## ordered Ba$_{0.5}$Sr$_{0.5}$RuO$_3$ (space group Fm$\bar{3}$m)
GGA-PBEsol results
N(E) within ~0.2 eV of E$_F$: 0.537 states/eV per atom
degree of spin polarisation around E$_F$: 7.89 %
largest single-site spin moment (m$_{max}$): 0.831 Bohr magnetons

## FeMn$_2$PtNi$_4$ intermetallic (space group P4mm)
r²SCAN results
N(E) within ~0.2 eV of E$_F$: 0.571 states/eV per atom
degree of spin polarisation around E$_F$: -42.72 %
largest single-site spin moment (m$_{max}$): 3.744 Bohr magnetons

## Sr$_2$ZrRuO$_6$ (strontium zirconium ruthenium oxide) (space group C2/m)
GGA-PBEsol results
N(E) within ~0.2 eV of E$_F$: 0.275 states/eV per atom
degree of spin polarisation around E$_F$: -95.24 %
largest single-site spin moment (m$_{max}$): 1.337 Bohr magnetons

## antiperovskite Sc3InB (space group Pm-3m)
AM05 results
N(E) within ~0.2 eV of E$_F$: 1.071 states/eV per atom

## TaWCrP$_3$ (tantalum tungsten chromium phosphide) (space group P3m1)
GGA-PBE results
N(E) within ~0.2 eV of E$_F$: 0.569 states/eV per atom

## ordered Ge$_{0.5}$Si$_2$Sn$_{0.5}$C$_2$ (space group P3m1), P = 4 GPa
r²SCAN+rVV10 results
N(E) within ~0.2 eV of E$_F$: 0.166 states/eV per atom

## CaCu5-type SrCu$_5$
r²SCAN results
N(E) within ~0.2 eV of E$_F$: 0.457 states/eV per atom

## IrPdGe (iridium palladium germanide) (space group P$\bar{6}$2m)
MS2 results
N(E) within ~0.2 eV of E$_F$: 0.659 states/eV per atom

## SrAl$_2$Ge$_2$ (strontium aluminum germanide) (space group P$\bar{3}$m1)
LAK results
N(E) within ~0.2 eV of E$_F$: 0.038 states/eV per atom

## fcc iridium (space group Fm$\bar{3}$m)
GGA-PBEsol results
N(E) within ~0.2 eV of E$_F$: 0.905 states/eV per atom
⟨v$_F$⟩: 7.937 10⁵ m/s
VRH shear modulus G: 242.5 GPa
isotropic Young's modulus in the Voigt–Reuss–Hill (VRH) scheme: 602.9 GPa
c$_{11}$: 648.6 GPa
c$_{12}$: 262.3 GPa
observed: shear modulus 209 GPa (polycrystal, 298 K), Young's modulus 530 GPa (fcc, approximate), C11 580 GPa (single crystal, 300 K), C12 249 GPa (fcc)

## copper gallium disulfide (CuGaS$_2$) (space group R$\bar{3}$m), +3% biaxial strain parallel to (0001)
r²SCAN results
N(E) within ~0.2 eV of E$_F$: 0.291 states/eV per atom
⟨v$_F$⟩: 3.853 10⁵ m/s
E$_{strain}$: 16.62 meV atom⁻¹
average in-plane stress (tensile positive): 5.488 GPa

## ordered Ta$_{0.5}$Nb$_{0.5}$Mo (space group Pmmm)
LAK results
N(E) within ~0.2 eV of E$_F$: 0.731 states/eV per atom
⟨v$_F$⟩: 6.234 10⁵ m/s

## WTiO$_4$ (tungsten titanium oxide) (space group Cmmm)
GGA-PBE results
N(E) within ~0.2 eV of E$_F$: 0.599 states/eV per atom
VRH shear modulus G: 106.0 GPa
isotropic Young's modulus in the Voigt–Reuss–Hill (VRH) scheme: 276.8 GPa

## ordered Hf$_{0.25}$Zr$_{0.75}$N (space group P$\bar{6}$m2)
rVV10 results
remark: doubtful: the k-mesh, or the interpolation on it, may be too coarse
N(E) within ~0.2 eV of E$_F$: 0.282 states/eV per atom

## Nb3TaN4 (space group Pm-3m), on the lattice of Nb3VN4
r²SCAN results
remark: doubtful
N(E) within ~0.2 eV of E$_F$: 0.390 states/eV per atom

## Ti$_4$CN$_3$ (space group Cmmm), -0.8% biaxial strain parallel to (010)
GGA-PBEsol results
N(E) within ~0.2 eV of E$_F$: 0.349 states/eV per atom
E$_{strain}$: 2.827 meV atom⁻¹
average in-plane stress (tensile positive): -5.916 GPa

## TiNbCN (space group P-6m2)
GGA-PBEsol results
N(E) within ~0.2 eV of E$_F$: 0.452 states/eV per atom
⟨v$_F$⟩: 5.163 10⁵ m/s

## NaFeAs (space group P4/nmm)
PW91 results
N(E) within ~0.2 eV of E$_F$: 0.640 states/eV per atom
largest single-site spin moment (m$_{max}$): 1.749 Bohr magnetons
observed: ordered moment 0.17 μB (for Fe)

## A15 Mo3Ga (space group Pm-3n), +2% biaxial strain in the (001) plane
PW91 results
N(E) within ~0.2 eV of E$_F$: 0.493 states/eV per atom

## ordered Cd$_{0.5}$Mg$_{0.5}$S$_{0.75}$Te$_{0.25}$ (space group Pmmm), P = 2 GPa
AM05 results
N(E) within ~0.2 eV of E$_F$: 0.080 states/eV per atom

## infinite-layer CaCuO$_2$
GGA-PBEsol results
N(E) within ~0.2 eV of E$_F$: 0.175 states/eV per atom
⟨v$_F$⟩: 6.714 10⁵ m/s

## ordered ZrS$_{1.5}$Te$_{0.5}$ (space group P3m1), +1.5% biaxial strain parallel to (0001)
r²SCAN results
N(E) within ~0.2 eV of E$_F$: 0.369 states/eV per atom

## L12 PdAu$_3$ (space group Pm$\bar{3}$m)
DFT-LDA results
N(E) within ~0.2 eV of E$_F$: 0.329 states/eV per atom
⟨v$_F$⟩: 8.381 10⁵ m/s

## Ag$_2$Li$_3$F$_5$ (silver lithium fluoride) (space group I4/mmm)
GGA-PBE results
remark: doubtful
N(E) within ~0.2 eV of E$_F$: 0.209 states/eV per atom